First-principles data

We ran LDA (VWN) on the (110) surface plane of Mg2NiCu intermetallic (#225) (8.7-Å-thick slab) and found that its DOS near E_F (about ±0.2 eV) is 0.501 states/eV per atom. When In2Bi2Te5 (indium bismuth telluride) (#164) is calculated with DFT (LDA) (remark: doubtful), the DOS near E_F (about ±0.4 eV) is 0.364 states/eV per atom. We ran DFT (r2SCAN) on CsLiCuAgBr4 (#5) and found that its hole eff. mass (directional harmonic avg.) is 1.228 mₑ and its ΔH_mix relative to CsLiCu2Br4 (I222) and CsLiAg2Br4 (I222) is 2.026 meV atom⁻¹. We ran DFT-PBEsol on the Zn_Al defect (next to 3 P and 1 Sb) in Ga3AlP3Sb (#156) (1 of 6 replaced) and found that its ΔE_sub is 0.18 eV. When the (010) surface plane of Tl2Cu2HfS4 (thallium copper hafnium sulfide) (#12) (5.6-Å-thick slab) is calculated with DFT-PBEsol, the ionization energy is 4.35 eV. When MgCdZnTe3 (magnesium cadmium zinc telluride) (#8) is calculated with PET-OMat-S (machine-learned potential), the wavenumber of the lowest-lying optical phonon at the Brillouin zone centre (negative if imaginary) is 40.60 cm^-1. We ran r2SCAN+D3(BJ) on a freestanding sheet of PbMn2Br6 (lead manganese bromide) (#12) (thickness 1 layer) (remark: doubtful: the k-points may have missed a band edge, or a crossing of bands) and found that its electron effective mass is 1.47 mₑ. We ran DFT (r2SCAN) on the (110) surface plane of HfAgZn intermetallic (#107) (10.8-Å-thick slab) and found that its DOS near E_F (about ±0.2 eV) is 0.594 states/eV per atom. We ran optB88-vdW on Ba2Sr2PBr5 (Immm) (remark: doubtful: it includes the strain energy of another functional's geometry) and found that its heat of formation is -2.45 eV atom⁻¹. We ran SevenNet-l3i5 (machine-learned potential) on the Mo_Nb defect in MAX-phase niobium gallium carbide (1 of 16 replaced) and found that its ΔE_sub is 0.74 eV. We ran hybrid DFT (HSE06) on Ba3SrSe3Te (Immm) and found that its V/N is 36.9 Å^3/atom. We ran GAM on the (001) surface of HfPo (Fm-3m) (11.9 Å film) and found that its surface energy is -2.28 J/m2. When a sheet of MoReS4 (Cm) (1 layer) is calculated with HSE06+D3(BJ), the calculated bandgap energy is 0.98 eV. When the (11-20) surface of Hf4AlC2Te (P-6m2) (5.0 Å film) is calculated with DFT (r2SCAN), the DOS near E_F (about ±0.2 eV) is 0.611 states/eV per atom. When A15 tungsten is calculated with PET-OMAD-S (machine-learned potential), the V/N is 15.9 Å^3/atom. In experiments on it, the volume is 16.42 Å³/atom (diffraction). We ran r2SCAN+rVV10 on the V_Se (q = 0) defect (site 2 of 4) in Zn2SSe (#8) (32-atom simulation cell, with respect to the elemental phases) (remark: doubtful: it includes the strain energy of another functional's geometry) and found that its defect formation energy is 4.00 eV. When 2H-barium nickelate (#194) is calculated with DFT (LDA), the calculated minimum direct band gap is 1.187 eV. We ran hybrid DFT (HSE06) on the Zr_Ti defect in Ti2WNi intermetallic (#225) (1 of 16 replaced) and found that its DOS near E_F (about ±0.4 eV) is 0.416 states/eV per atom. We ran DFT (r2SCAN) on the Mg_In defect (site 1 of 6) in In6N3PAs2 (#156) (1 of 18 replaced) and found that its lattice parameter a is 3.837 Å, its cell length c is 19.61 Å, its doped-site bond distance d_avg, averaged over the 4 nearest neighbours is 2.332 Å and its atomic volume change ΔΩ/Ω_0 is -1.265 %. When the Ni_Pt defect in Nb2Mn3Pt intermetallic (#166) (1 of 4 replaced) is calculated with vdW-DF3-opt1, the DOS near E_F (about ±0.4 eV) is 1.101 states/eV per atom. We ran hybrid DFT (HSE06) on In substituting for Hg (next to 1 S, 1 Se and 2 Te) in Hg4SSe2Te (P1) (1 in 16) and found that its calculated HOMO-LUMO gap is 0.000 eV. When Ir substituting for Co (site 1 of 4) in Fe6Co4PtNi (P4mm) (25% Ir) is calculated with hybrid DFT (HSE06), the DOS near E_F (about ±0.4 eV) is 0.270 states/eV per atom, the spin polarisation of the electronic states near the Fermi level is -25.07 %, the net spin magnetic moment per cell is 27.88 μB and the maximum local spin moment is 3.534 μB. We ran hybrid DFT (HSE06) on the (100) surface plane of FeCoPd2 intermetallic (#139) (5.6-Å-thick slab) (remark: doubtful: the cells may be in different spin or electronic states, so their differences needn't come from the stated change) and found that its DOS near E_F (about ±0.2 eV) is 0.306 states/eV per atom and its spin polarisation of the electronic states near the Fermi level is -17.71 %. When the (010) surface of Ba2RuO2Se2 (C2/m) (10.0 Å film) is calculated with HSE12s, the total magnetic moment per atom is 0.29 μB/atom.